ScSr2SbO6 [#87]
functional: r2SCAN
lowest Γ-point phonon frequency excluding acoustic modes (imaginary reported as negative): -47.41 1/cm
mean clamped-ion dielectric constant: 3.893
n∞ (orientational average): 1.973
birefringence n∥ − n⊥ relative to the optic axis: 0.020

CdPt5 [#12]
functional: PBEsol
lowest Γ-point phonon frequency excluding acoustic modes (imaginary reported as negative): 81.73 1/cm

SnMg2GeAs4 [#82]
functional: PET-MAD-S 1.6 (machine-learned potential)
lowest Γ-point phonon frequency excluding acoustic modes (imaginary reported as negative): 74.97 1/cm

Ag4PdCa [#216]
functional: r2SCAN
lowest Γ-point phonon frequency excluding acoustic modes (imaginary reported as negative): 36.29 1/cm

Zn2CaRbKSe4 [#8]
functional: r2SCAN
lowest Γ-point phonon frequency excluding acoustic modes (imaginary reported as negative): 59.50 1/cm
mean clamped-ion dielectric constant: 4.574
n∞ (orientational average): 2.139

Al3MoTi4 [#139]
functional: PBEsol
lowest Γ-point phonon frequency excluding acoustic modes (imaginary reported as negative): 147.5 1/cm
phonon-limited basal-plane resistivity at 300 K: 91.70 μΩ-cm
phonon contribution to the c-axis resistivity at 300 K: 108.3 μΩ-cm
electron-phonon coupling constant λ: 0.452
electronic MFP λe (T = 300 K): 2.479 nm

InPO4 [#82]
functional: HSE06
lowest Γ-point phonon frequency excluding acoustic modes (imaginary reported as negative): 97.74 1/cm

Mn3MgSTe3 [#38]
functional: r2SCAN
remark: not the ground state
lowest Γ-point phonon frequency excluding acoustic modes (imaginary reported as negative): 36.85 1/cm

WFr2OCl5 [#107], at a pressure of 8 GPa
functional: PET-MAD-S 1.6 (machine-learned potential)
lowest Γ-point phonon frequency excluding acoustic modes (imaginary reported as negative): 41.50 1/cm

Zr4WCr [P4/mmm], on the lattice of Ta4WCr
functional: r2SCAN
lowest Γ-point phonon frequency excluding acoustic modes (imaginary reported as negative): 66.65 1/cm

Hf3TiSe8 [C2/m]
functional: PBEsol
lowest Γ-point phonon frequency excluding acoustic modes (imaginary reported as negative): 48.26 1/cm

Sc2Si4O11 [P-1], on the lattice of Al2Si4O11
functional: MACE-MPA-0+D3(BJ) (machine-learned potential)
lowest Γ-point phonon frequency excluding acoustic modes (imaginary reported as negative): -173.3 1/cm

tetragonal YC2, +1% uniaxial deformation along [110]
functional: r2SCAN
lowest Γ-point phonon frequency excluding acoustic modes (imaginary reported as negative): 309.7 1/cm

CoGe [#62], -2% (010) biaxial strain
functional: r2SCAN
lowest Γ-point phonon frequency excluding acoustic modes (imaginary reported as negative): 111.4 1/cm

Pt2Si [#139], -2% uniaxial deformation along [001]
functional: PBEsol
lowest Γ-point phonon frequency excluding acoustic modes (imaginary reported as negative): 148.8 1/cm
phonon-limited basal-plane resistivity at 300 K: 4.944 μΩ-cm
phonon contribution to the c-axis resistivity at 300 K: 3.952 μΩ-cm
electron-phonon coupling constant λ: 0.289
electronic MFP λe (T = 300 K): 35.78 nm
expt.: Pt2Si (I4/mmm): resistivity 35.2 μΩ cm (film, 295 K, four-point probe)

wurtz-stannite CdAg2SiS4
functional: r2SCAN
lowest Γ-point phonon frequency excluding acoustic modes (imaginary reported as negative): 31.54 1/cm
mean clamped-ion dielectric constant: 5.768
n∞ (orientational average): 2.402